Calculated properties

Within B3LYP, Sc2InAlN4 [P2/m] is found to have a theoretical minimum vertical band gap of 3.157 eV.

Measurements on AlN (P63mc) find a volume of 10.43 Å³/atom (diffraction). Within PBE+D3(BJ), AlN is found to have a V/N of 10.5 Å3/atom.

MgLi$_{2}$C$_{2}$O$_{6}$ [R$\bar{3}$, rhombohedral] was studied in PBEsol, where its directionally averaged hole effective mass (harmonic mean) equals 3.972 mₑ, its elastic stiffness coefficient c$_{11}$ equals 181.4 GPa, its elastic stiffness coefficient c$_{12}$ equals 25.98 GPa, its elastic stiffness coefficient c$_{13}$ equals 3.55 GPa and its elastic stiffness coefficient c$_{33}$ equals 108.7 GPa.

ZnCdTe2 [P-4m2] (+1.2% biaxial strain in the (001) plane) was studied in PET-OMat-S (machine-learned potential) (remark: without LO-TO splitting), where its highest Γ-point phonon frequency equals 159 cm⁻¹.